γ-TeO2 (space group P212121), +3% shear strain between [010] and [001] / HSE / calculated minimum direct band gap 4.465 eV [experiment: unstrained TeO2 (alpha-TeO2 (paratellurite), P41212): smallest direct gap 3.79 eV (powder, diffuse reflectance spectroscopy)]
Bi4Se3O4 (space group Amm2), -3.6% biaxial strain in the (010) plane, other dimensions held / GGA-PBEsol / calculated minimum direct band gap 1.168 eV
tetragonal ZrMgN<sub>2</sub> (space group No. 141) / MS-PBEl / calculated minimum direct band gap 0.853 eV
rhombohedral ScLaCS (space group No. 160) / MS-PBEl / calculated minimum direct band gap 0.711 eV